According to DFT (LDA), Y₃ScIr₄ (110) (space group P4/mmm, no. 123) (11.6-Å-thick slab) (remark: doubtful: it includes the strain energy of another functional's geometry) has a surface energy of 2.04 J/m². At the r2SCAN+rVV10 level, Ti2FeRh5B2 (space group P4/mbm) shows a density of states within about 0.4 eV of the Fermi level of 0.649 states/eV per atom, a spin polarisation near the Fermi level of -5.94 % and a largest spin moment on one atom of 3.391 μB. At the DFT-PBEsol level, Heusler Ni₂MnSn (110) (8.4-Å-thick slab) shows a surface energy of 1.48 J/m². At the DFT-HSE06 level, Ba₂SrMg (110) (space group P4/mmm, no. 123) (15.3-Å-thick slab) shows a computed band gap of 0.00 eV. At the PET-MAD-S 1.6 (machine-learned potential) level, AgTlS₂ (space group C2/m, no. 12) shows a bulk modulus of 68 GPa. At the DFT-HSE06 level, Hg substituting for Al in LaZn2Al2 (space group I4/mmm) (1 in 10) (remark: doubtful: it includes the strain energy of another functional's geometry) shows a substitution energy of 0.35 eV. According to PET-OMat-S (machine-learned potential), RhAg₈ (space group I4/mmm, no. 139) has a bulk modulus of 93 GPa. At the DFT-r2SCAN level, a neutral Hf vacancy (site 4 of 4) in Hf8CN7 (space group P2/m) (32-atom cell) shows a mean outward shift of the defect site's first shell of neighbours of 0.102 Å and a largest shift of a host atom of 0.122 Å. At the DFT-PBEsol level, a neutral He interstitial (Heᵢ) in CsMg₂Zn₂As₃ (space group Pmmm, no. 47) (32-atom supercell, referenced to the pure elements) shows a defect formation energy of 0.59 eV. According to DFT-HSE06, Cu substituting for Mg in MgZn3O4 (space group Cmcm) (1 in 4) has a computed widest gap near the Fermi level of 2.895 eV, a computed gap between filled and empty levels of 2.895 eV, a net spin moment of the cell of 1 μB and a largest spin moment on one atom of 0.780 μB. When MgZn3O4 (alloy, P63mc) is measured, the band gap is 3.83 eV (film, optical absorption). At the DFT-r2SCAN level, ordered Hg₀.₅Zn₀.₅S (space group I4̄2d, no. 122) shows a volume of 22.5 Å³ per atom. At the r2SCAN+SOC level, a Re-for-W substitution (ReW) in TiW₃ (space group R3̄m, no. 166) (1/24 substitution) shows a density of states within about 0.4 eV of the Fermi level of 0.759 states/eV per atom. According to SevenNet-l3i5 (machine-learned potential), Co₂Cu₂Al (space group I4/mmm, no. 139) (remark: doubtful: it relaxed to a cell whose proportions differ from the given one's by over 8%) has a bulk modulus of 166 GPa. At the r2SCAN+D3(BJ)-ATM level, a Hf-for-Y substitution (HfY) (next to 12 Si) in Y₂RhSi₃ (space group P6₃/mmc, no. 194) (1/8 substitution) shows a substitution energy of 1.09 eV. At the DFT-PBEsol level, the (010) surface of Sr2IrGa2 (space group C2/m) (6.5 Å film) shows a surface energy of 0.89 J/m². At the MS2 level, LiSnS₂ (space group R3̄m, no. 166) shows a density of states within about 0.4 eV of the Fermi level of 0.352 states/eV per atom.